DFT-PBEsol predicts that B2 AgSc(110) surface (space group Pm-3m, No. 221) (14.4 Å film) has a density of states N(E) averaged over approximately EF ± 0.2 eV of 1.018 states/eV per atom.
DFT-HSE06 predicts that a (001)-oriented slab of caesium chloride (CsCl) (about 14 Å thick) has a CBM depth below vacuum of 0.9 eV.
In the lab, BN (hexagonal (layered), P63/mmc) shows a smallest direct gap of 6.42 eV (film, 300 K, photocurrent excitation spectroscopy). rev-vdW-DF2 gives a two-dimensional structure of boron nitride (BN) (space group Fmm2, No. 42) (4 layers) a calculated lowest direct band-gap energy E_dir of 4.048 eV.
DFT-PBE gives CoCu (space group P63/mmc) a heat of formation of 0.1 eV/atom.
DFT-PBE gives Pd2Ni3 (space group Immm) a cell parameter a of 2.671 angstrom, a lattice constant b of 3.549 angstrom, a lattice parameter c of 13.54 angstrom, a density ρ of 10.06 g cm⁻³, an avg. NN distance rNN of 2.501 angstrom and a minimum distance between any two atoms of 2.408 angstrom.
DFT-PBEsol predicts that TaNbC2 (space group P4/mmm) has a cell parameter a of 3.144 angstrom, a lattice parameter c of 4.445 angstrom, a density ρ of 11.26 g cm⁻³, an avg. NN distance rNN of 2.222 angstrom and a minimum distance between any two atoms of 2.222 angstrom.
r²SCAN+D3(BJ) predicts that Te substituting for Cl in a sheet of ScCl3 (1 in 24) (remark: doubtful) has a CBM depth below vacuum of 5.6 eV.
DFT-PBEsol predicts that the (010) surface of FeCoB2 (space group Pmc21) (3.9 Å film) has an E_vac − EF of 4.7 eV.
DFT-PBEsol predicts that Mg2CdZnO4 (space group Pm, No. 6) has a heat of formation of -2.0 eV/atom.
DFT-PBE predicts that O on the C site in dititanium carbide (Ti2C) (space group C2/m, No. 12) (1 in 12) has a substitutional energy of -3.2 eV.
DFT-r2SCAN gives the (11-20) surface of InAlZnO4 (space group R3m) (6.6 Å film) a CBM depth below vacuum of 4.1 eV.
DFT (LDA) gives Pb on the In site in InLiO (space group Cmmm, No. 65) (under -0.8% of biaxial strain in the (110) plane (on the ordered crystal's own axes), 1 in 8) a substitutional energy of 0.4 eV.
DFT-PBEsol predicts that Zr on the W site (next to 4 Mo and 4 W) in WMo (space group Pmmm, No. 47) (12.5% Zr) has a cell parameter a of 3.159 angstrom, a lattice constant b of 4.463 angstrom, a lattice parameter c of 8.948 angstrom, a mean dopant-site bond length (CN = 8) of 2.761 angstrom and a volume change per atom of 1.512 %.
DFT-PBEsol predicts that Sn3Ge3Se3TeS2 (space group Amm2, No. 38) has a cell volume per atom of 24 Å3/atom.
DFT-PBEsol gives VPd3Ni2SiGe2 (space group Pm) a net magnetization of 0.1 Bohr magnetons per atom.
DFT-PBE gives a neutral missing Zr atom in HfZrSe2Te2 (space group P3m1, No. 156) (24-atom cell) (remark: doubtful: the cell, or its vacuum, may be too small for this result) a density of states N(E) averaged over approximately EF ± 0.4 eV of 0.252 states/eV per atom.